Simulation summary

| Compound | Space group | experiment | Method | Result |
|---|---|---|---|---|
| mercury tungstate | C2/c, no. 15 | - | HSE | calculated least direct gap 4.08 eV |
| Be₄SbTe₂I | I-42m, no. 121 | - | HSE | calculated least direct gap 2.53 eV |
| KVO3·H2O | Pna21 | - | HSE | calculated least direct gap 4.82 eV |
| CsBaBi | P4/nmm | - | HSE | calculated least direct gap 1.16 eV |
| K₂Sn₂S₅ | C2/c, no. 15 | - | HSE | calculated least direct gap 2.62 eV |
| vacancy-ordered double perovskite cesium hexachlorostannate | - | band gap 3.9 eV (vacancy-ordered double perovskite) | HSE | calculated least direct gap 3.94 eV |
| PdGaCl₅ | Pnna, no. 52 | - | HSE | calculated least direct gap 2.85 eV |
| SrLa₂S₂F₄ | I4/mmm, no. 139 | - | HSE | calculated least direct gap 2.74 eV |
| TlCuBeSe₂ | Cmme, no. 67 | - | HSE | calculated least direct gap 1.58 eV |
| PbTeO3 | I4mm | - | HSE | calculated least direct gap 3.43 eV |
| Zn5TeSe4 | I-4 | - | HSE | calculated least direct gap 2.38 eV |
| Mg₃NF₃ | Pm-3m, no. 221 | - | HSE | calculated least direct gap 5.41 eV |
| indium hydroxide | R3c, no. 161 | In(OH)3 (Im-3): band gap 5.15 eV | HSE | calculated least direct gap 4.65 eV |
| Cs2PaF7 | C2/c | - | r²SCAN | calculated least direct gap 4.61 eV |
| 2H-copper scandium oxide | - | CuScO2 (3-layer polytype, R-3m): optical gap 3.88 eV (powder, UV-vis absorption spectra) | HSE | calculated least direct gap 3.77 eV; density 4.56 g/cm³; energy above competing phases -14 meV/atom |
| Bi2ThO4Se | P4/mmm | - | HSE | calculated least direct gap 1.53 eV |